Computed values

Task: estimate the RPBE result for InNi$_{2}$Sb (#31) (uniaxial strain ∥ [001]: -4.5%).
Answer: volume per atom 17.3 A^3/atom

Q: What does DFT (PBEsol) give for a sheet of GeC (-0.8% uniaxial strain along a shortest lattice vector)?
A: The E$_{vac}$ − E$_{CBM}$ is 2.81 eV.

Q: What does r2SCAN meta-GGA give for a sheet of WPt2Te6?
A: The WF is 4.11 eV.

Measurements on CdS (P63mc) find a volume of 25.12 Å³/atom (diffraction).
Task: estimate the DFT-LDA result for hexagonal cadmium sulfide.
Answer: volume per atom 24.4 A^3/atom